DFT results

* Ag1 Au1 Hg2 [Pmm2], biaxially strained by -2.25% in the (001) plane: DFT (r2SCAN) N(E$_F$) 0.312 states/eV per atom
* Nb1 S2 Se2 W1 [P$\bar{6}$m2]: GFN1-xTB (tight binding) volume per atom 17 Å3/atom
* calcium fluoride (CaF$_2$) [Fm$\bar{3}$m], biaxially strained by -1% in the (111) plane: DFT (LDA) frequency of the lowest Γ-point optical mode (negative values denote imaginary frequencies) 272.3 1/cm, mean clamped-ion dielectric constant 2.377 [experiment: unstrained CaF2 (fluorite, Fm-3m): electronic permittivity = 2.06 (at optical frequencies)]
* Al3 As2 Sb1 [P3m1]: DFT-PBEsol (remark: without LO-TO splitting) highest Γ-point phonon frequency 368 1/cm
* rutile TiO2 [P42/mnm], +1.5% biaxial strain in the (001) plane: DFT-PBE hole eff. mass (directional harmonic avg.) 5.687 m₀, ΔE vs. the undeformed cell 4.811 meV atom⁻¹, average in-plane stress (tensile positive) 4.679 GPa [experiment: unstrained TiO2 (anatase, I41/amd): hole mass = 0.8 m_e (298 K)]
* spinel cadmium indate: HSE06@PBE theoretical energy gap 2.4 eV
* Al2 P1 Sb1 [R3m], -3% [0001] uniaxial strain, lateral dimensions fixed: WC theoretical minimum vertical band gap 0.372 eV
* ruthenium sesquisilicide (Ru$_2$Si$_3$) [Pbcn]: DFT-PBEsol hole eff. mass (directional harmonic avg.) 0.265 m₀ [experiment: hole mass = 7.5 m_e (orthorhombic, derived from temperature dependence of transport, Hall mobility and Seebeck)]
* Co2 Cr1 Cu1 [R$\bar{3}$m]: DFT-PBE a 5.005 Å, lattice constant c 18.40 Å
* As4 Ga1 In3 [Pmm2]: DFT-PBEsol bulk modulus B$_0$ 60 GPa
* rutile ZnF2 [P42/mnm], -1.5% uniaxial strain along [001]: DFT-PBEsol theoretical energy gap 3.4 eV [experiment: unstrained ZnF2 (P42/mnm): band gap = 7.0 eV]
* Sn2Pb7Si [R3m]: MACE-MPA-0 (machine-learned potential) (remark: without LO-TO splitting) highest Γ-point phonon frequency 246 1/cm
* Ge2 O6 Ti1 Zr1 [Pmm2], pressurized to 3 GPa: DFT-PBEsol volume per atom 13 Å3/atom
* In2GeSiO7 [Cm], -2.25% biaxial strain in the (001) plane: DFT-PBEsol longest In bond length in the first coordination shell 2.271 Å, strain along the (001) plane normal 2.327 %
* LaZn2GaAs [P4/nmm]: DFT-PBEsol formation energy from the elements -0.5 eV atom⁻¹
* S1 Sn2 Te3 [P3m1]: DFT-PBE (remark: doubtful: it includes the strain energy of another functional's geometry) formation energy from the elements -0.1 eV atom⁻¹
* scandium oxide (Sc$_2$O$_3$) [R$\bar{3}$c], +2% uniaxial deformation along [0001]: DFT-PBEsol ΔE vs. the undeformed cell 2.691 meV atom⁻¹, uniaxial stress σ (positive in tension) 3.951 GPa
* Al1 N1 Zr3 [Cmcm], biaxially strained by -1.5% in the (001) plane: DFT-PBE longest N bond length in the first coordination shell 2.328 Å, strain along the (001) plane normal 1.027 %
* Hf1 O8 Si2 Sn1 [I$\bar{4}$m2], [100]–[001] shear strain: +1.5%: DFT-PBE theoretical minimum vertical band gap 2.626 eV
* C1 N6 Ti7 [R$\bar{3}$m], -2.4% uniaxial deformation along [0001]: PET-OMat-S (machine-learned potential) volume per atom 10 Å3/atom
* Ge2 O8 Si1 Sn1 [C2/m], biaxially strained by -1.5% in the (001) plane: DFT (LDA) a 8.568 Å, b 5.736 Å, lattice constant c 4.512 Å, D$_{calc}$ 6.292 g/cm^3, average nearest-neighbour interatomic distance 1.819 Å, shortest bond length from Sn to its first coordination sphere 2.006 Å
* Cs2 N2 O1 Zn3 [P6/mmm]: MACE-MPA-0 (machine-learned potential) formation energy from the elements -0.1 eV atom⁻¹
* Ge1 Mg1 Sb2 Zn1 [P$\bar{6}$m2], pressurized to 1.5 GPa: DFT (r2SCAN) volumetric strain -3.442 %
* indium monosulfide (InS), atomically thin sheet, constrained to the InSe lattice: SevenNet-l3i5 (machine-learned potential) (remark: without LO-TO splitting) highest Γ-point phonon frequency 234 1/cm
* Sc2 Se5 Sn2 [Cm]: AM05 theoretical energy gap 0.5 eV
* Al1 N2 Y1 [R$\bar{3}$m]: DFT (r2SCAN) (remark: without LO-TO splitting) highest Γ-point phonon frequency 644 1/cm
* Cl8 Cu1 Mg3, atomically thin sheet, +0.8% in-plane biaxial strain: DFT-PBE DOS near E$_F$ (about ±0.2 eV) 0.373 states/eV per atom, spin polarization P close to the Fermi level -98.46 %, largest local magnetic moment (spin contribution) 0.527 μ_B, ΔE vs. the undeformed cell 0.475 meV atom⁻¹, avg. in-plane σ$_{2D}$ (tension > 0) 0.374 N/m
* Fe2 Ni3 Pt3 [P4mm]: PET-OMat-S (machine-learned potential) frequency of the lowest Γ-point optical mode (negative values denote imaginary frequencies) 94.81 1/cm
* S4 Te1 Zn5 [R3m]: PET-OMAD-S+D3(BJ) (machine-learned potential) (remark: without LO-TO splitting) highest Γ-point phonon frequency 350 1/cm
* Pb2SSe [P4/mmm], +1% uniaxial strain along [001]: WC (remark: without LO-TO splitting) highest Γ-point phonon frequency 106 1/cm
* magnesium oxide (MgO) [Fm$\bar{3}$m]: PET-OMat-S (machine-learned potential) volume per atom 10 Å3/atom [experiment: volume = 9.33 Å³/atom (diffraction)]
* Al2 As6 Ga3 In1 [P3m1]: DFT (r2SCAN) hole eff. mass (directional harmonic avg.) 0.220 m₀